Calculations on Au₃CuIn₄ (#10) with GGA-PBEsol (remark: doubtful) yield a lattice constant a of 5.445 Å and a unit-cell edge length b of 4.135 Å. Experiment gives FeSb2S4 (orthorhombic berthierite, Pnma) a = 11.385, b = 3.765, c = 14.147 Å (Pnma setting, powder XRD, on the paper's own axes). Experiment gives unstrained FeSb2S4 (berthierite, Pnma) a density of 4.64 g/cm³. With r²SCAN, we obtain for berthierite (FeSb₂S₄) (-2.4% uniaxial strain along [100]) (remark: doubtful) a lattice constant a of 11.04 Å, a unit-cell edge length b of 3.663 Å, a c of 13.96 Å, a density ρ of 5.031 g/cm3, an avg. NN distance rNN of 2.363 Å and a minimum first-shell distance around S of 2.246 Å.